DFT results

| Formula | Space group | Case | Theory | Remark | Calculated VBM–CBM gap [eV] | experimental value |
|---|---|---|---|---|---|---|
| Sn | - | (110) film, about 12 Å thick, with In for the outermost Sn | PBEsol | - | 0.00 | - |
| Hf₂PbSi(100) surface | No. 31 | d_slab = 4.0 Å | HSE06 | - | 0.00 | - |
| HfOS(001) surface | No. 198 | d_slab = 5.6 Å | HSE06@PBE | - | 3.76 | - |
| ordered Al₀.₇₅Ga₀.₂₅P | No. 215 | - | HSE06@PBE | - | 2.32 | - |
| Bi3SbS2Se4 | Cm | - | r2SCAN+D3(BJ) | - | 0.54 | - |
| ordered Zr₀.₇₅Ti₀.₂₅Se₂ | No. 25 | two-dimensional (2D) nanosheet, 1-layer slab | PBE+D3(BJ) | - | 0.35 | - |
| Cd5STe4 | R3m | (11-20) surface, 4.6 Å film | PBE | - | 1.95 | - |
| VFe(110) surface | No. 221 | d_slab = 8.0 Å | r2SCAN+rVV10 | doubtful | 0.00 | - |
| ordered W₀.₅Mo₀.₅S₂ | No. 59 | two-dimensional (2D) nanosheet, 2 layers thick | HSE06@PBE | - | 1.82 | W0.5Mo0.5S2 (alloy, P63/mmc): optical gap 1.87 eV (1 layer, reflectance contrast at room temperature) |
| NbZr₂TiSi₄ | No. 6 | - | LAK | - | 0.00 | - |
| Ga3PAs2 | P63mc | (10-10) surface, 6.8 Å film | HSE06@PBE | - | 1.82 | - |
| LuScAu₂Sn₂ | No. 115 | - | HSE06 | - | 0.24 | - |